{"compound": "MoSSe", "space_group": "#31", "method": "r2SCAN+rVV10", "volume per atom [Å^3/atom]": 20}
{"compound": "Ge3S5Se", "space_group": "#8", "system": "biaxial ε∥ = +1%, (001) plane", "method": "rVV10", "total energy per atom referenced to zero strain [meV atom⁻¹]": 0.929, "mean in-plane stress σ∥ (positive = tensile) [GPa]": 0.698}
{"compound": "PtPdRhZr", "space_group": "#47", "method": "r2SCAN+SOC", "E_f [eV atom⁻¹]": -0.9}
{"compound": "LaBa2SbO6", "space_group": "#12", "system": "constrained to the Ba2LaBiO6 lattice", "method": "r2SCAN+D3(BJ)-ATM", "total (electronic + ionic) dielectric constant": 29, "experiment": "unstrained LaBa2SbO6 (R-3): static permittivity = 15.8 (polycrystal, resonant modes of a filled microwave cavity)"}
{"compound": "Nb8AsP7", "space_group": "#35", "system": "+1.6% biaxial strain parallel to (010), zero out-of-plane strain", "method": "MACE-MPA-0 (machine-learned potential)", "total energy per atom referenced to zero strain [meV atom⁻¹]": 10.39, "mean in-plane stress σ∥ (positive = tensile) [GPa]": 6.238}
{"compound": "RuPbTeO6", "space_group": "#149", "system": "biaxial ε∥ = -2%, (0001) plane", "method": "r2SCAN meta-GGA", "largest atomic spin magnetic moment [μ_B]": 1.255, "total energy per atom referenced to zero strain [meV atom⁻¹]": 10.26, "mean in-plane stress σ∥ (positive = tensile) [GPa]": -5.781}
{"compound": "GaAlSb2O8", "space_group": "#3", "system": "+1% biaxial strain parallel to (001), zero out-of-plane strain", "method": "PET-OMat-S (machine-learned potential)", "total energy per atom referenced to zero strain [meV atom⁻¹]": 2.787, "mean in-plane stress σ∥ (positive = tensile) [GPa]": 4.070}
{"compound": "InAg2", "space_group": "#160", "method": "DFT-LDA", "volume per atom [Å^3/atom]": 18}
{"compound": "Mo5TiSi4", "space_group": "#123", "method": "DFT (PBEsol)", "calculated VBM–CBM gap [eV]": 0.0}
{"compound": "SrBa2SeO6", "space_group": "#225", "method": "MN12-SX", "calculated VBM–CBM gap [eV]": 4.9}
{"compound": "Rb2PBr5", "space_group": "#107", "method": "r2SCAN meta-GGA", "calculated VBM–CBM gap [eV]": 2.6}
{"compound": "AuPtCa2P2", "space_group": "#187", "system": "biaxial ε∥ = +1.5%, (001) plane", "method": "DFT (PBEsol)", "remark": "without LO-TO splitting", "ω_max(Γ) [cm⁻¹]": 313}